DFT results

non-SCC DFTB (tight binding) run on SiO₂ (Fddd), -0.5% uniaxial strain along [100] finished: volume = 13.0 Å³ per atom; vs expt.: unstrained SiO2 (P3221): volume 12.55 Å³/atom (diffraction)
revTPSS run on Ba3HfTi2O9 (Cmmm) (remark: doubtful: it includes the strain energy of another functional's geometry) finished: formation energy = -3.25 eV per atom
vdW-DF-cx run on defect chalcopyrite CdIn2Te4 (I-4) finished: shear modulus (Hill average) = 12.96 GPa, Young's modulus (Hill average) = 33.51 GPa, elastic constant C11 = 38.02 GPa, elastic constant C12 = 26.14 GPa, elastic constant C13 = 20.40 GPa
DFT-PBEsol run on NaBiSeTe (R3m) (remark: doubtful) finished: hole mass (harmonic mean over directions) = 0.704 m_e
MACE-MPA-0 (machine-learned potential) run on B₃Al₂As₅ (C2) finished: lowest optical phonon at the zone centre (negative if imaginary) = 108.1 cm⁻¹
DFT-PBE run on Hf2TaC3 (I4/mmm) finished: elastic constant C33 = 591.0 GPa, elastic constant C44 = 190.6 GPa, Drude plasma energy (mean over directions) = 5.519 eV, Drude plasma energy (in the basal plane) = 5.417 eV, Drude plasma energy (along c) = 5.719 eV, resistivity times mean free path, ρλ (mean over directions) = 13.20 10⁻¹⁶ Ω m²
TPSS run on SnGe5 (P3m1), at 6 GPa finished: density of states within about 0.2 eV of the Fermi level = 0.037 states/eV per atom
HSE06@PBE run on ordered AlP₀.₅As₀.₅ (R3m) finished: calculated band gap = 2.07 eV